Simulation summary

crystal; symmetry; system; theory; remark; result; measured
Mn3Cu4Ge2; -; (10-10) film, about 12 Å thick (on the ordered crystal's own axes), with Pd for the outermost Cu; HSE06; -; "density of electronic states g(E) within roughly 0.2 eV on either side of the Fermi level 0.273 states/eV per atom; spin polarization near the Fermi level -30.50 %; largest atomic spin magnetic moment 4.192 Bohr magnetons"; -
w-BN; P6₃mc; Se at the B position (Se_B), 1 in 24; r2SCAN+D4; -; "net spin magnetization integrated over the cell 1 Bohr magnetons; largest atomic spin magnetic moment 0.346 Bohr magnetons"; -
Ruddlesden-Popper Sr2SnO4; I4/mmm; -; HSE06; -; "a-axis lattice constant 4.059 Å; c-axis length 12.61 Å; crystal density 5.719 g/cm^3; average nearest-neighbor distance 2.144 Å; mean nearest-neighbour (NN) separation for strontium 2.404 Å"; a = 4.037, c = 12.53 Å (K2MgF4 type)
Ba₂Ag₂CoO₂Se₂; I4/mmm; (100) face, 6.0 Å film; HSE06; doubtful; computed VBM–CBM gap 0.30 eV; bulk Ba2Ag2CoO2Se2 (I4/mmm): band gap = 1.49 eV (optical)
GdPdSb2; P4/nmm; (100) surface, 8.8 Å film; HSE06; -; "density of electronic states g(E) within roughly 0.2 eV on either side of the Fermi level 0.459 states/eV per atom; spin polarization near the Fermi level 8.22 %; largest atomic spin magnetic moment 7.153 Bohr magnetons"; -
ordered Mg₀.₅Cd₀.₅Se₀.₇₅Te₀.₂₅; Cm; neutral interstitial Cd (Cdᵢ), 32-atom cell, from the pure elements; r2SCAN+D3(BJ); doubtful: it includes the strain energy of another functional's geometry; E_f 2.32 eV; -
Ni₂AuSn₄; R3̄m; Zn at the Au position (Zn_Au), 1 in 4; r²SCAN; -; density of electronic states g(E) within roughly 0.4 eV on either side of the Fermi level 0.364 states/eV per atom; -
Mn5FeNi4; P4/m; -; AM05; -; "density of electronic states g(E) within roughly 0.4 eV on either side of the Fermi level 0.951 states/eV per atom; spin polarization near the Fermi level 0.67 %; largest atomic spin magnetic moment 3.440 Bohr magnetons"; -
BaRhTeO₆; P312; (112̄0) face, 5.2 Å film; PBEsol; -; E_vac − E_VBM 5.70 eV; -
ScHf3Pt2; -; (110) film, about 8 Å thick (on the ordered crystal's own axes); PBEsol; -; density of electronic states g(E) within roughly 0.2 eV on either side of the Fermi level 0.959 states/eV per atom; -
stannite Cu₂CdGeSe₄; -; -; r2SCAN+rVV10; -; "computed maximum gap around the Fermi energy 0.224 eV; computed gap between the highest occupied and lowest unoccupied levels 0.133 eV"; band gap = 1.2 eV (tetragonal stannite, single crystal, 300 K, optical absorption)
In2Ga2Se3Te; P3m1; neutral Ga-on-In antisite (site 1 of 4), 48-atom cell, from the pure elements; LDA; doubtful: it includes the strain energy of another functional's geometry; E_f -0.08 eV; -
YSc₂AlN₄; R3̄m; -; ωB97X; -; "computed maximum gap around the Fermi energy 5.699 eV; computed gap between the highest occupied and lowest unoccupied levels 5.699 eV"; -
TaIrSi; Pnma; -; PBEsol; -; density of electronic states g(E) within roughly 0.4 eV on either side of the Fermi level 0.315 states/eV per atom; -
ordered YGa₀.₇₅Al₀.₂₅; Pmm2; neutral Y vacancy (V_Y) (next to 2 Al and 5 Ga), 32-atom cell, from the pure elements; PBEsol; -; E_f 3.57 eV; -
CaTi₂O₄; Cmcm; -; HSE06; doubtful; computed VBM–CBM gap 0.60 eV; -
ordered In₀.₆Ga₀.₄P; C2; -; PBEsol; doubtful; "average high-frequency dielectric constant 11.23; static refractive index n(0) averaged over directions 3.351"; -
Fe₂Pt₃Al; Cmmm; (010) face, 17.5 Å film; HSE06; -; "density of electronic states g(E) within roughly 0.2 eV on either side of the Fermi level 0.235 states/eV per atom; spin polarization near the Fermi level -12.59 %; largest atomic spin magnetic moment 3.563 Bohr magnetons"; -
Ca₃IrAl₃Si₂; -; (101̄0)-cut slab, about 12 Å thick (on the ordered crystal's own axes); HSE06; -; computed VBM–CBM gap 0.00 eV; -
Sc₂S₂Se; Immm; (100) face, 14.9 Å film; r²SCAN; -; E_vac − E_CBM 3.90 eV; -
Sr₄Mg₃Ag; P4/mmm; (110) face, 5.7 Å film; HISS; -; computed VBM–CBM gap 0.00 eV; -
m-LaNbO₄; -; -; HSE06; -; "computed maximum gap around the Fermi energy 5.351 eV; computed gap between the highest occupied and lowest unoccupied levels 5.351 eV"; band gap = 4.35 eV (monoclinic fergusonite, powder, UV-vis diffuse reflectance)
AlCl₃; R3̄; neutral Li in an interstitial position (Liᵢ), 32-atom cell, Al-rich; r2SCAN+D3(BJ); -; E_f 0.98 eV; -
KCuS; Pnma; Ni substituting for Cu, 1 in 8; r²SCAN; -; "net spin magnetization integrated over the cell 1 Bohr magnetons; largest atomic spin magnetic moment 0.866 Bohr magnetons"; -
WPt₉In₂; P4/mmm; neutral Pt vacancy (V_Pt) (site 2 of 4), 24-atom cell, from the pure elements; MACE-MPA-0 (machine-learned potential); -; E_f 0.78 eV; -
TlMo2O2Cl7; Pmmn; -; r2SCAN+rVV10; -; "a-axis lattice constant 6.878 Å; b-axis lattice constant 9.478 Å; c-axis length 8.781 Å"; -
Pd₁₀Pb₂BiSb; I4/mmm; -; PBEsol; -; ΔEf -0.28 eV per atom; -
RuIr₃; P6₃/mmc; (101̄0) face, 9.4 Å film; LDA; doubtful: it includes the strain energy of another functional's geometry; γ_surf 3.10 J/m2; -
Sc₄IrCu₂In; R3̄m; (112̄0) face, 9.3 Å film; HSE06; -; density of electronic states g(E) within roughly 0.2 eV on either side of the Fermi level 0.617 states/eV per atom; -
MoFe₂Al; Fm3̄m; (110) face, 6.1 Å film; PET-OMat-S (machine-learned potential); not the ground state; γ_surf 2.29 J/m2; -
Pd₇AuIn₄; Cm; close pair; MACE-MPA-0 (machine-learned potential); -; pair interaction energy (negative = attractive) 0.103 eV; -
NbIr5Ga4; P4/mmm; (110) surface, 8.3 Å film; PBEsol; -; γ_surf 2.06 J/m2; -